Calculated properties

ordered In₀.₅Al₀.₅P [Pm], P-site Se (site 1 of 6), 1/12 substitution
functional: HSE06 hybrid DFT
computed largest gap near E_F: 1.886 eV
computed occupied-unoccupied gap: 0.000 eV
lab value: In0.5Al0.5P (alloy, F-43m): smallest direct gap 2.69 eV (film, 5 K)

Mg₂CdHgTe₄ [I-4]
functional: DFT (PBEsol)
computed band gap: 1.10 eV

Ba₆Pt₂Au [P-31m], (10-10) facet, 20.5 Å thick film
functional: HSE06 hybrid DFT
N(E) within ~0.2 eV of E_F: 0.639 states/eV per atom

WAl4 [Cm], Pb substituting for Al (site 4 of 7), 1 in 24
functional: r2SCAN meta-GGA
N(E) within ~0.4 eV of E_F: 0.239 states/eV per atom

CdP2 [Pna21], Al substituting for P (site 2 of 2), 1 in 16
functional: DD-PBE0
computed largest gap near E_F: 0.976 eV
computed occupied-unoccupied gap: 0.976 eV
lab value: undoped CdP2 (P43212): band gap 2.06 eV (single crystal, 300 K)

CuAl₆ [I4/mmm], (001) facet, 13.4 Å thick film
functional: r2SCAN meta-GGA
remark: doubtful: the k-mesh, or the interpolation on it, may be too coarse
surface energy: 1.26 J/m²

TeSe₃O [P1], Se-site I (site 4 of 6), 1/18 substitution
functional: r2SCAN meta-GGA
total spin magnetic moment of the cell: 1 Bohr magnetons
largest local spin magnetic moment μ_spin: 0.281 Bohr magnetons

MnNi₃ [I4/mmm], (100) facet, 5.2 Å thick film
functional: vdW-DF2
remark: not the ground state
N(E) within ~0.2 eV of E_F: 1.318 states/eV per atom
near-E_F spin polarization: -30.73 %
largest local spin magnetic moment μ_spin: 3.772 Bohr magnetons

LaCuAuGe₂ [I-4m2], neutral Cu-site vacancy, 25-atom supercell
functional: DFT (PBEsol)
N(E) within ~0.4 eV of E_F: 0.322 states/eV per atom

Ca₃MgN [Pm-3m], Mg-site Pb, 1/8 substitution
functional: r2SCAN meta-GGA
lattice parameter a: 4.987 Å
mean distance between the dopant and its 12 nearest neighbours: 3.493 Å
change in cell volume per atom: -0.811 %

Cs₂VF₄ [I4/mmm], F-site S (next to 1 V), 1/20 substitution
functional: DFT (PBEsol)
remark: not the ground state
computed largest gap near E_F: 0.549 eV
computed occupied-unoccupied gap: 0.000 eV

MnCo3Fe6Ni6 [I4mm]
functional: MEAM (force field)
bulk modulus: 186 GPa